Calculated properties

Al₄Ca₂PdPt₃ (space group P4̄m2, no. 115) | r2SCAN meta-GGA | bulk modulus B: 110 GPa
Cu2ZnSnS4 (space group I-4) | r2SCAN meta-GGA | bulk modulus B: 77 GPa; vs observed: bulk modulus = 74 GPa (ordered kesterite, 300 K, high-pressure powder XRD)
Y6C2NS3 (space group C2/m) | r2SCAN meta-GGA | bulk modulus B: 116 GPa
CrGaNb₆ (space group Pm3̄, no. 200) | r2SCAN meta-GGA | bulk modulus B: 168 GPa
AsAu₂Ca₂P (space group P6̄m2, no. 187) | r2SCAN meta-GGA | bulk modulus B: 73 GPa
rock salt ytterbium monoxide | r2SCAN meta-GGA | bulk modulus B: 132 GPa; vs observed: bulk modulus = 130 GPa (give or take 10, by x-ray diffraction under pressure)
Sc2Mo3Ge4 (space group Pnma) | r2SCAN meta-GGA | bulk modulus B: 162 GPa
AgCu₃ (space group Pmmn, no. 59) | r2SCAN meta-GGA | bulk modulus B: 140 GPa
Ag2InBS4 (space group I-4) | r2SCAN meta-GGA | bulk modulus B: 74 GPa
As₂BaV₂ (space group I4/mmm, no. 139) | r2SCAN meta-GGA | bulk modulus B: 62 GPa
Al₈NiY₂ (space group P4/mmm, no. 123) | r2SCAN meta-GGA | bulk modulus B: 91 GPa
La2Zr2O5Se2 (space group I4/mmm) | r2SCAN meta-GGA | bulk modulus B: 112 GPa
Cu₂Fe₂Ge₄O₁₃ (space group P2₁/m, no. 11) | r2SCAN+U | bulk modulus B: 96 GPa
AgAuMnZn (space group F4̄3m, no. 216) | r2SCAN meta-GGA | bulk modulus B: 115 GPa
C₇H₇NO₃S (space group P1̄, no. 2) | r2SCAN+rVV10 | bulk modulus B: 15 GPa
Ga₂Mg₂S₄Se (space group P3̄m1, no. 164) | r2SCAN+rVV10 | bulk modulus B: 46 GPa